[r2SCAN] barium lanthanum niobium oxide (Ba2LaNbO6) (No. 12): cell volume per atom = 16 Å3/atom; vs measured: volume = 15.61 Å³/atom (300 K, diffraction)
[TM] manganese nitride (Mn6N) (No. 162), -1.6% equibiaxial strain in (0001): cell volume per atom = 10 Å3/atom
[MS0] CAS2 (No. 147): cell volume per atom = 13 Å3/atom; vs measured: CaAl2Si2O8 (P-1): volume = 12.85 Å³/atom (diffraction)
[PET-MAD-S 1.6 (machine-learned potential)] Ca-Pt-Zn compound CaPt2Zn3 (No. 191): cell volume per atom = 17 Å3/atom